Simulation summary

[DFT (PBEsol)] corundum-type In2O3 (space group R-3c): density = 7.209 g/cm^3, mean distance to the closest neighbouring atom = 2.133 Å, a-axis length = 5.518 Å, c lattice constant = 14.55 Å, mean In-site bond distance (CN = 6) = 2.197 Å [observed: density 7.3115 g/cm³ (α, corundum), a = 5.483, c = 14.493 Å (powder XRD)]
[DFT (r2SCAN)] WO3 (space group P-421m): volume = 13.9 Å³ per atom [observed: WO3 (P21/c): volume 13.22 Å³/atom (diffraction)]
[SCAN] hexagonal Pd6Ge2Si (space group P-6, no. 174): near-Fermi-level density of states (DOS, window half-width ≈ 0.2 eV) = 0.206 states/eV per atom
[WC] InAlO3 (space group R3c) (remark: doubtful): orientationally averaged effective hole mass (harmonic average) = 2.597 m₀
[BLYP] HfV3O8 (space group Immm): total magnetic moment per atom = 0.25 μB per atom
[DFT (PBEsol)] cubic BePr3PSe4 (space group P-43m, no. 215), pressurized to 3 GPa: total magnetic moment per atom = 0.67 μB per atom
[PET-OMat-S (machine-learned potential)] TiNbN2 (space group P2/m): modulus of rigidity (Hill average) = 119.3 GPa, isotropic Young's modulus in the Voigt–Reuss–Hill (VRH) scheme = 312.0 GPa, Poisson's ratio from the Hill-averaged bulk and shear moduli = 0.307, longitudinal wave speed cL in a polycrystal = 7.951 km s⁻¹, S-wave velocity of the polycrystalline material = 4.195 km s⁻¹, Debye temperature (elastic) = 641.1 K
[DFT (PBEsol)] orthorhombic Fe4Ni (space group Fmmm, no. 69): volume = 10.8 Å³ per atom
[DFT (PBE)] trigonal TaNbC (space group P3m1, no. 156), uniaxial strain ε = +3% along [0001]: near-Fermi-level density of states (DOS, window half-width ≈ 0.4 eV) = 0.362 states/eV per atom, strain energy Es = 14.86 meV/atom, applied uniaxial stress (σ > 0 for tension) = 11.30 GPa
[SCAN] monoclinic NiSbTe4 (space group P2/m, no. 10): near-Fermi-level density of states (DOS, window half-width ≈ 0.2 eV) = 0.570 states/eV per atom
[DFT (LDA)] PtPdAu2 (space group P2/m), +0.75% uniaxial strain along [100] (remark: doubtful: the average over energy may be far from the value at the Fermi level itself, and can even change the other way): near-Fermi-level density of states (DOS, window half-width ≈ 0.4 eV) = 0.630 states/eV per atom
[PET-OMat-S (machine-learned potential)] Fe4PtNi2 (space group R-3m): lowest optical-branch frequency at the BZ center (negative for an imaginary mode) = 88.68 cm^-1
[LDA (VWN)] rhombohedral CoNiSi4 (space group R-3m, no. 166), (0001) biaxial strain, ε = -2%: near-Fermi-level density of states (DOS, window half-width ≈ 0.2 eV) = 0.176 states/eV per atom
[HSEsol] monoclinic NaHZr2O5 (space group Cm, no. 8): theoretical band gap Eg = 4.27 eV
[HSE06@PBE] rhombohedral Al2TeSe (space group R3m, no. 160): theoretical Eg^dir = 2.001 eV
[DFT (r2SCAN)] AgMnBO3 (space group C2/c): maximum local spin moment = 4.520 μ_B
[DFT (r2SCAN)] orthorhombic IrCu2NiAl4 (space group Pmm2, no. 25): near-Fermi-level density of states (DOS, window half-width ≈ 0.2 eV) = 0.311 states/eV per atom
[PET-MAD-S 1.6 (machine-learned potential)] AuCuGe2 (space group P-3m1), +1% biaxial strain in the (10-10) plane: strain energy Es = 1.568 meV/atom, average in-plane stress (tensile positive) = 1.291 GPa
[PET-OMat-S (machine-learned potential)] hexagonal SiGe (space group P6_3/mmc, no. 194), uniaxial strain ε = -1.2% along [11-20]: volume = 21.8 Å³ per atom
[DFT (PBEsol)] cubic In2NiAg (space group F-43m, no. 216): near-Fermi-level density of states (DOS, window half-width ≈ 0.2 eV) = 0.391 states/eV per atom, mean carrier speed at the Fermi energy = 6.808 10⁵ m/s
[vdW-DF-C09] Ta3Ir2Co6Al (space group Cm): near-Fermi-level density of states (DOS, window half-width ≈ 0.4 eV) = 1.124 states/eV per atom
[DFT (PBEsol)] Mg3CdZn2O6 (space group Cm), -2% biaxial strain in the (001) plane: strain energy Es = 4.780 meV/atom, average in-plane stress (tensile positive) = -3.022 GPa
[DFT (PBE)] monoclinic Si6C5Ge (space group Cm, no. 8), (001) biaxial strain, ε = +0.5%: volume = 12.0 Å³ per atom
[DFT (PBEsol)] orthorhombic Ag2IBr (space group Amm2, no. 38): volume = 26.2 Å³ per atom
[HSE06@PBE] 1T-HfS2, under uniaxial strain of +2% in the [11-20] direction, other dimensions fixed: theoretical Eg^dir = 2.799 eV
[optB88-vdW] TaPt2S4Se2 (space group P-3m1), on the lattice of TaSn2S4Se2: theoretical band gap Eg = 0.00 eV
[PET-OMat-S (machine-learned potential)] orthorhombic WVN2 (space group Imm2, no. 44) (remark: without LO-TO splitting): top zone-centre optical mode = 657 cm^-1
[HSE06@PBE] Ga3AlAs3Sb (space group Cm), -1.6% uniaxial strain along [001]: theoretical band gap Eg = 1.13 eV
[MACE-MPA-0 (machine-learned potential)] HgZnO2 (space group P3m1): lowest optical-branch frequency at the BZ center (negative for an imaginary mode) = 34.64 cm^-1
[rSCAN] MgZnO2 (space group P3m1), +1.6% uniaxial strain along [0001]: theoretical band gap Eg = 2.00 eV [observed: MgZnO2 (alloy, P63mc): band gap 4.5 eV (film)]
[DFT (PBE)] tetragonal VNbO4 (space group I-4m2, no. 119): total magnetic moment per atom = 0.31 μB per atom
[rev-vdW-DF2] tetragonal Bi2Te (space group P4/nmm, no. 129): a-axis length = 3.945 Å, c lattice constant = 12.16 Å, density = 9.571 g/cm^3, mean distance to the closest neighbouring atom = 3.220 Å